{"formula": "monoclinic LuBrI₂", "sg": "P2₁/m, No. 11", "case": "under biaxial strain of +1.5% in the (010) plane, other dimensions fixed", "xc": "r2SCAN+D3(BJ)", "lowest optical phonon frequency at Γ (imaginary shown as negative) [cm-1]": 26.73}
{"formula": "Ti2TaMo3", "sg": "P3m1", "xc": "MACE-MPA-0 (machine-learned potential)", "volume [A^3/atom]": 16.3}
{"formula": "Pb2Cd2S3Se", "sg": "R-3m", "case": "+1.2% shear strain between [1-100] and [0001]", "xc": "hybrid DFT (HSE06)", "⟨d_NN⟩ [Å]": 2.839, "min. S–1NN distance [Å]": 2.753, "longest S bond length in the first coordination shell [Å]": 2.961}
{"formula": "tetragonal yttrium copper arsenide YCu₅As", "sg": "P4/mmm, No. 123", "xc": "LDA (VWN)", "density of electronic states g(E) within roughly 0.2 eV on either side of the Fermi level [states/eV per atom]": 0.440}
{"formula": "anti-ThCr2Si2-type Gd₂BiO₂", "case": "+0.5% uniaxial strain parallel to [001]", "xc": "DFT (PBEsol)", "density of electronic states g(E) within roughly 0.2 eV on either side of the Fermi level [states/eV per atom]": 0.140, "spin polarisation near the Fermi level [%]": -11.20, "largest local magnetic moment (spin contribution) [μ_B]": 6.830, "total energy per atom referenced to zero strain [meV per atom]": 0.145, "uniaxial stress (tension positive) [GPa]": 0.457}
{"formula": "cubic boron nitride", "sg": "F-43m, No. 216", "case": "+1.2% uniaxial strain parallel to [001]", "xc": "non-SCC DFTB (tight binding)", "lowest optical phonon frequency at Γ (imaginary shown as negative) [cm-1]": 840.3}
{"formula": "tetragonal Ta₂Nb intermetallic", "sg": "P4/nmm, No. 129", "xc": "DFT-LDA", "density of electronic states g(E) within roughly 0.2 eV on either side of the Fermi level [states/eV per atom]": 1.369}
{"formula": "Pb3Hg2Se3Te2", "sg": "Cm", "xc": "WC", "calculated E_gap [eV]": 0.00}
{"formula": "GeTe", "sg": "R-3m", "xc": "DFT-LDA", "remark": "without LO-TO splitting", "highest Γ-point phonon frequency [cm-1]": 200, "lab value": "GeTe (rhombohedral ferroelectric, R3m): highest zone-centre phonon 127 cm⁻¹ (Raman scattering)"}
{"formula": "orthorhombic TiMoAl₂ intermetallic", "sg": "Imm2, No. 44", "xc": "DFT (r2SCAN)", "lattice parameter a [Å]": 3.507, "b-axis lattice constant [Å]": 4.187, "lattice parameter c [Å]": 8.447, "calculated density [g/cm^3]": 5.296, "⟨d_NN⟩ [Å]": 2.710}
{"formula": "VIrGa", "sg": "I4mm", "xc": "MACE-MPA-0 (machine-learned potential)", "elastic modulus C44 [GPa]": 88.73, "Poisson's ratio ν_H in the Hill approximation": 0.297, "longitudinal acoustic velocity (polycrystalline average) [km s⁻¹]": 4.877, "polycrystalline transverse sound velocity [km s⁻¹]": 2.621, "Debye temperature Θ_D from the average sound velocity [K]": 361.4}
{"formula": "tetragonal hafnium niobium copper silicide HfNbCu₂Si₄", "sg": "P4mm, No. 99", "xc": "PET-OMAD-S (machine-learned potential)", "compression modulus [GPa]": 145}
{"formula": "hexagonal molybdenum vanadium carbide Mo₂VC", "sg": "P6₃/mmc, No. 194", "case": "at the lattice parameters of Ti₂VC", "xc": "DFT (PBEsol)", "magnetic moment [μB/atom]": 0.15}
{"formula": "trigonal calcium nickel arsenide CaNi₂As₂", "sg": "P-3m1, No. 164", "xc": "DFT (PBEsol)", "formation enthalpy [eV per atom]": -0.62}
{"formula": "tetragonal AlCu₃ intermetallic", "sg": "P4/mmm, No. 123", "xc": "DFT-LDA", "formation enthalpy [eV per atom]": -0.20, "lab value": "AlCu3 (phase not stated): formation enthalpy -16.8 kcal/mol (298 K)"}
{"formula": "rhombohedral zirconium mercury selenide ZrHgSe₂", "sg": "R3m, No. 160", "xc": "PET-MAD-S 1.6 (machine-learned potential)", "formation enthalpy [eV per atom]": -1.15}